First-principles data

## monoclinic C₁₆H₁₄Ag₄I₅N (Pc)
DFT-r2SCAN results
r²SCAN bandgap excluding SOC: 1.24 eV

## CsAgO (I4/mmm)
DFT-r2SCAN results
r²SCAN bandgap excluding SOC: 1.85 eV

## hexagonal Ba₃Cl₂N₃Ta (P6₃cm)
DFT-r2SCAN results
r²SCAN bandgap excluding SOC: 2.24 eV

## orthorhombic magnesium oxide (Ibam)
DFT-r2SCAN results
r²SCAN bandgap excluding SOC: 3.84 eV
lab value: MgO (rock salt, Fm-3m): band gap = 7.7 eV

## Li16Nb2ON8 (R-3)
DFT-r2SCAN results
r²SCAN bandgap excluding SOC: 3.96 eV

## Ge3As2P (C2/m)
DFT-r2SCAN results
r²SCAN bandgap excluding SOC: 0.87 eV

## cubic CeHN (F-43m)
DFT-r2SCAN results
r²SCAN bandgap excluding SOC: 1.76 eV

## Y2Sc4S9 (P-3c1)
DFT-r2SCAN results
r²SCAN bandgap excluding SOC: 2.18 eV

## C12H17Cl2NO4 (P-1)
DFT-r2SCAN results
r²SCAN bandgap excluding SOC: 1.38 eV

## Ba3Rh2WO9 (P63/mmc)
DFT-r2SCAN results
r²SCAN bandgap excluding SOC: 1.83 eV

## high-pressure rhombohedral chlorate of potash
DFT-r2SCAN results
r²SCAN bandgap excluding SOC: 5.53 eV
lab value: KClO3 (P21/m): band gap = 8.0 eV (reflection and photoemission yield spectra)

## tetragonal BaCu₂S₂ (I4₁/amd)
DFT-r2SCAN results
r²SCAN bandgap excluding SOC: 1.79 eV
lab value: BaCu2S2 (α, Pnma): band gap = 2.3 eV

## Bi4TeS5 (C2/m)
DFT-r2SCAN results
r²SCAN bandgap excluding SOC: 0.85 eV

## rhombohedral Br₆LiNaPb₂ (R3)
DFT-r2SCAN results
r²SCAN bandgap excluding SOC: 3.67 eV

## tetragonal Ca₄Sb₂Te (I-42d)
DFT-r2SCAN results
r²SCAN bandgap excluding SOC: 1.59 eV

## orthorhombic C₂H₇N₇O₃ (Fdd2)
DFT-r2SCAN results
r²SCAN bandgap excluding SOC: 3.84 eV

## Ag2PdF6 (P42/mnm)
DFT-r2SCAN results
r²SCAN bandgap excluding SOC: 1.01 eV

## Rb5AgO2(CO3) (Pmm2)
DFT-r2SCAN results
r²SCAN bandgap excluding SOC: 1.52 eV

## monoclinic AsCl₂PSr₄ (P2/m)
DFT-r2SCAN results
r²SCAN bandgap excluding SOC: 1.61 eV

## orthorhombic MoO₁₂Te₃Y₂ (Pnma)
DFT-r2SCAN results
r²SCAN bandgap excluding SOC: 3.19 eV

## triclinic C₁₃H₁₆I₂N₄O (P-1)
DFT-r2SCAN results
r²SCAN bandgap excluding SOC: 2.06 eV

## orthorhombic K₃NaSe₄ (Immm)
DFT-r2SCAN results
r²SCAN bandgap excluding SOC: 0.66 eV

## monoclinic Ba₂F₇La (P2₁/c)
DFT-r2SCAN results
r²SCAN bandgap excluding SOC: 6.95 eV

## hexagonal Li₈O₆Ti (P6₃cm)
DFT-r2SCAN results
r²SCAN bandgap excluding SOC: 4.63 eV

## monoclinic BrCl₅Rb₆ (C2/m)
DFT-r2SCAN results
r²SCAN bandgap excluding SOC: 5.40 eV

## monoclinic O₇SnTi₃ (P2₁/m)
DFT-r2SCAN results
r²SCAN bandgap excluding SOC: 1.67 eV

## hexagonal RbSSeY (P6₃mc)
DFT-r2SCAN results
r²SCAN bandgap excluding SOC: 2.46 eV

## Na3Tl2I5 (R-3m)
DFT-r2SCAN results
r²SCAN bandgap excluding SOC: 3.13 eV

## rhombohedral silver metavanadate (R-3)
DFT-r2SCAN results
r²SCAN bandgap excluding SOC: 1.66 eV

## RbKNa2O2 (P-3m1)
DFT-r2SCAN results
r²SCAN bandgap excluding SOC: 2.49 eV

## monoclinic CeK₂Na₂O₄ (C2/m)
DFT-r2SCAN results
r²SCAN bandgap excluding SOC: 2.58 eV

## tetragonal Cs₂F₄Hg (I4/mmm)
DFT-r2SCAN results
r²SCAN bandgap excluding SOC: 2.59 eV